Compound & Symmetry & Case & Theory & Remark & Result & experiment \\
\hline
Zn$_3$Cd$_3$Sn$_5$GeAs$_{12}$ & P1, triclinic & - & HSE & doubtful: it includes the strain energy of another functional's geometry & energy of mixing from ZnCdGe2As4 and ZnCdSn2As4 in the P1 structure 4.264 meV/atom & - \\
Hg2Zn3Se3Te2 & R3m & (11-20) surface, 6.3 Å film & HSE12 & - & electron affinity 3.69 eV & - \\
TaCo2Ni & - & (100) film, about 9 Å thick, with Ru for the outermost Co & HISS & - & theoretical band gap 0.00 eV & - \\
Zn$_2$Si$_2$PAs$_3$ & C2, monoclinic & - & PET-MAD-S 1.6+D3(BJ) (machine-learned potential) & - & bulk modulus 76 GPa & - \\
In$_5$GaSb$_6$ & Pmm2, orthorhombic & Sn substituting for Sb (site 3 of 4), site fraction 1/12 & r²SCAN & - & lattice constant a 4.580 Å; lattice constant b 13.67 Å; lattice constant c 6.526 Å; mean distance from the doped site to its 4 nearest neighbours 2.782 Å; change in volume per atom -0.128 % & - \\
Ta$_7$Cr & R$\bar{3}$m, rhombohedral & neutral B interstitial, chromium-rich, 32 atoms/cell & PET-OMat-S (machine-learned potential) & - & defect formation energy -0.40 eV & - \\
Ca$_2$GaAl$_2$ & C2/m, monoclinic & neutral Ca vacancy defect (15-fold site), 30-site supercell & r²SCAN & - & density of states within about 0.4 eV of the Fermi level 0.457 states/eV per atom & - \\
ZrTi$_3$NbN$_5$ & R3m, rhombohedral & neutral Ti vacancy defect (site 3 of 3), 40-site supercell & r²SCAN & - & mean outward shift of the defect site's first shell of neighbours 0.081 Å & - \\
Cu$_2$MnGeS$_4$ & I$\bar{4}$2m, tetragonal & - & sX-LDA & - & theoretical widest gap near the Fermi level 1.843 eV; theoretical gap between filled and empty levels 1.843 eV; largest spin moment on one atom 4.654 μB & Cu2MnGeS4 (Pmn21): band gap 1.9 eV; Cu2MnGeS4 (Pmn21): ordered moment 4.3 μB (for Mn, neutron diffraction) \\
La3MoW2N6 & C2/m & - & r²SCAN & - & mean distance from Mo to its 4 nearest neighbours 2.038 Å; mean distance from W to its 4 nearest neighbours 2.010 Å & - \\
Zr$_6$PdIn & I4/mmm, tetragonal & (100)-oriented surface, 6.6 Å slab & HSE & - & work function 3.81 eV & - \\
ZnSnPSb & Cc, monoclinic & (010)-oriented surface, 4.2 Å slab & HISS & - & theoretical band gap 1.41 eV & - \\
Cr$_2$Ag$_2$SbS$_6$ & C2/m, monoclinic & - & GGA-PBEsol & - & energy of formation -0.41 eV/atom & - \\
ZrTi$_2$PtSi$_4$ & Pm, monoclinic & Au substituting for Pt, site fraction 1/4 & r2SCAN-L & doubtful: it includes the strain energy of another functional's geometry & substitution energy 1.14 eV & - \\
ScBN$_2$ & P3m1, trigonal & - & GLLB-SC & - & theoretical band gap 3.95 eV & - \\
BaV$_2$O$_6$ & C222, orthorhombic & Ge substituting for vanadium (site 1 of 2), site fraction 1/6 & HSE & - & theoretical widest gap near the Fermi level 2.094 eV; theoretical gap between filled and empty levels 2.053 eV; net spin moment of the cell 1 μB; largest spin moment on one atom 0.451 μB & - \\
In$_2$Te & C2/m, monoclinic & - & MACE-MPA-0 (machine-learned potential) & doubtful & volume 32.0 Å³/atom & - \\
Pd5CuSn2 & Pbam & neutral Pd vacancy (site 1 of 3), 32-atom cell, from the pure elements & HSE & doubtful: it includes the strain energy of another functional's geometry & defect formation energy 1.41 eV & - \\
In4Al3As4Sb3 & Imm2 & - & r²SCAN & - & theoretical widest gap near the Fermi level 0.484 eV; theoretical gap between filled and empty levels 0.484 eV & - \\
Mn$_2$Fe$_{10}$CoNi & Amm2, orthorhombic & - & GGA-PBEsol & doubtful & density 8.749 g/cm³; mean distance to the nearest neighbour 2.427 Å; lattice constant a 3.432 Å; lattice constant b 3.434 Å; lattice constant c 25.31 Å; mean distance from Ni to its 12 nearest neighbours 2.451 Å & - \\
Ba$_5$InGa$_2$ & I4/mcm, tetragonal & neutral Ar interstitial, 32-site supercell & r²SCAN & - & largest shift of a host atom 0.279 Å & - \\
Al$_6$B$_2$N$_2$AsP$_5$ & P1, triclinic & - & PET-OMat-S (machine-learned potential) & - & energy of formation -0.42 eV/atom & - \\
ScHf$_3$Pt$_{12}$ & P4/mmm, tetragonal & neutral Hf-on-Pt antisite (site 1 of 5), 32-site supercell & r²SCAN & - & mean outward shift of the defect site's first shell of neighbours -0.004 Å; largest shift of a host atom 0.046 Å & - \\
Sr$_5$CaO$_6$ & C2/m, monoclinic & (010)-oriented surface, 10.8 Å slab & MACE-MPA-0 (machine-learned potential) & - & surface energy 1.08 J/m2 & - \\
Cu$_2$HgSnSe$_3$S & Cm, monoclinic & - & LAK & doubtful: it includes the strain energy of another functional's geometry & energy of mixing from Cu2HgSnSe4 and Cu2HgSnS4 in the I-42m structure 2.625 meV/atom & - \\
FeBi$_2$F$_8$ & C2/m, monoclinic & - & SevenNet-l3i5 (machine-learned potential) & - & bulk modulus 66 GPa & - \\
Zr3PdNiCuAl3 & P-6 & - & BEEF-vdW & - & density of states within about 0.4 eV of the Fermi level 0.675 states/eV per atom & - \\
K$_3$CrH$_6$ & Fm$\bar{3}$m, cubic & - & r2SCAN+rVV10 & - & net moment 0.30 μB/atom & - \\
La$_5$Ag$_2$Zn & I4/mcm, tetragonal & neutral Zn vacancy defect, 32-atom supercell, elemental reference states & GGA-PBEsol & - & defect formation energy 1.05 eV & - \\
Hf2ZrPt3Al3 & Amm2 & - & LDA (VWN) & doubtful: it includes the strain energy of another functional's geometry & energy of mixing from HfPtAl and ZrPtAl in the P-62m structure 0.131 meV/atom & - \\
Mo$_3$Ru$_2$Ni & P$\bar{6}$m2, hexagonal & (11$\bar{2}$0)-oriented surface, 8.2 Å slab & GGA-PBEsol & - & surface energy 2.90 J/m2 & - \\
CuHg$_2$InSe$_4$ & Cm, monoclinic & (010)-oriented surface, 4.2 Å slab & HSE & - & theoretical smallest direct gap 2.177 eV & - \\